{"compound": "Mg2V2O7", "space_group": "C2/c", "method": "r²SCAN", "bulk modulus [GPa]": 59}
{"compound": "HfZr2", "space_group": "No. 191", "method": "r²SCAN", "net moment [μB per atom]": 0.00}
{"compound": "SeTeZr", "space_group": "No. 156", "method": "r2SCAN+rVV10", "bulk modulus [GPa]": 30}
{"compound": "Mn2P2PdV", "space_group": "No. 26", "method": "r²SCAN", "remark": "the magnetic order is undecided", "net moment [μB per atom]": 0.00}
{"compound": "double perovskite Ba2O6TaYb", "method": "r²SCAN", "volume [Å³ per atom]": 14.8, "observed": "volume = 14.77 Å³/atom (diffraction)"}
{"compound": "Co6Fe5Ge", "space_group": "No. 71", "method": "r²SCAN", "density [g/cm³]": 8.46, "energy above competing phases [meV/atom]": 5, "cohesive energy [eV/atom]": 4.84, "states at Fermi level [per eV per atom]": 0.26}
{"compound": "stillwellite-type BCaO5P", "method": "r²SCAN", "shear modulus [GPa]": 60, "Young's modulus [GPa]": 151}
{"compound": "AgCs2NbTe4", "space_group": "No. 70", "method": "r2SCAN+rVV10", "bulk modulus [GPa]": 16}
{"compound": "CaGdO2", "space_group": "R-3m", "method": "HSE", "calculated band gap [eV]": 0.00}
{"compound": "MnRh2O4", "space_group": "Fd-3m", "method": "r2SCAN+U", "density [g/cm³]": 6.70, "energy above competing phases [meV/atom]": -15}
{"compound": "AsCa4OSb", "space_group": "No. 107", "method": "HSE", "calculated least direct gap [eV]": 2.02}
{"compound": "Al2O5V", "space_group": "No. 63", "method": "r2SCAN+rVV10", "volume [Å³ per atom]": 10.0}
{"compound": "CaZn2N2", "space_group": "P-3m1", "method": "HSE", "calculated least direct gap [eV]": 1.89, "observed": "band gap = 1.9 eV (crystalline CaZn2N2, powder, 300 K, optical absorption)"}
{"compound": "InCrO3", "space_group": "Pnma", "method": "r2SCAN+U", "density [g/cm³]": 6.78, "energy above competing phases [meV/atom]": 39}
{"compound": "MgPt7", "space_group": "No. 225", "method": "r²SCAN", "energy of formation [eV per atom]": -0.35, "observed": "formation enthalpy = -211.2 kJ/mol (powder, 298 K, solution calorimetry in liquid tin)"}
{"compound": "ILi", "space_group": "No. 225", "method": "the relaxation of a second structure type (r2SCAN)", "calculated functional's gap in the zinc-blende form [eV]": 5.06}
{"compound": "scheelite-type BaMoO4", "method": "AFQMC on cohesion (with the RPA's size correction)", "cohesive energy by AFQMC [eV per atom]": 5.906, "share of the cohesive energy that comes from correlation [%]": 49}
{"compound": "CuScS2", "space_group": "P3m1", "method": "r2SCAN+rVV10", "volume [Å³ per atom]": 17.9, "observed": "volume = 18.40 Å³/atom (diffraction)"}
{"compound": "Pd4Sc3Sn", "space_group": "No. 229", "method": "r²SCAN", "volume [Å³ per atom]": 17.8}
{"compound": "orthorhombic MgSiN2", "space_group": "Pna21", "system": "no spin", "method": "r²SCAN", "energy of formation [eV per atom]": -1.37}
{"compound": "TiPd2", "space_group": "I4/mmm", "method": "r²SCAN", "volume [Å³ per atom]": 15.2}
{"compound": "orthorhombic N2SiZn", "method": "HSE", "calculated band gap [eV]": 4.82}
{"compound": "(110)-oriented Ga12IrSc4 surface", "space_group": "No. 229", "method": "r²SCAN", "surface energy [J/m²]": 1.27}
{"compound": "(110)-oriented beta-CdP2 surface", "method": "r²SCAN", "surface energy [J/m²]": 0.66}
{"compound": "Cd2MgSe3", "space_group": "No. 44", "method": "r²SCAN", "shear modulus [GPa]": 16, "Young's modulus [GPa]": 43}
{"compound": "Mn2ZnGa", "space_group": "I4/mmm", "method": "r²SCAN", "shear modulus [GPa]": 56, "Young's modulus [GPa]": 140}
{"compound": "ClCs3O", "space_group": "No. 62", "method": "HSE", "calculated band gap [eV]": 2.89}
{"compound": "AuInSe2", "space_group": "No. 121", "method": "r²SCAN", "shear modulus [GPa]": 9, "Young's modulus [GPa]": 23}
{"compound": "Eu3SnO", "space_group": "Pm-3m", "method": "r²SCAN", "volume [Å³ per atom]": 25.1}
{"compound": "GeNa2Te4", "space_group": "No. 14", "system": "start: r²SCAN", "method": "GW (G0W0 from r2SCAN)", "calculated band gap [eV]": 1.63}
{"compound": "In2Mn2O7", "space_group": "No. 227", "method": "r²SCAN", "net moment [μB per atom]": 0.55}
{"compound": "Ca4S3Se", "space_group": "No. 221", "method": "diffusion Monte Carlo on cohesion (with LDA's fixed nodes)", "cohesive energy by diffusion Monte Carlo [eV per atom]": 4.71}